First-principles data

With PBE+D3, we obtain for CsBa2PI2 (P-6m2, hexagonal) (remark: doubtful) a hole mass (harmonic mean over directions) of 5.577 m_e.
With MACE-MPA-0 (machine-learned potential), we obtain for SnPbTe2 (R-3m, rhombohedral) (remark: without LO-TO splitting) a highest zone-center phonon frequency of 106 cm-1. Experiment gives Pb0.5Sn0.5Te (alloy, cubic rocksalt, Fm-3m) a highest zone-centre phonon of 41.13 cm⁻¹ (300 K, inelastic neutron scattering).
With DFT (PBE), we obtain for Sc2MnIr5B2 (P4/mbm, tetragonal) a lattice constant a of 9.390 Å and a lattice constant c of 3.082 Å. In the lab, it shows a = 9.405, c = 3.043 Å (Ti3Co5B2 type, 298 K).
With RPBE, we obtain for an ultrathin sheet of ordered GaSe0.5S0.5 (biaxially strained in plane by -1%) an energy relative to the unstrained cell of 1.080 meV/atom and a mean in-plane stress, positive in tension of -0.843 N/m.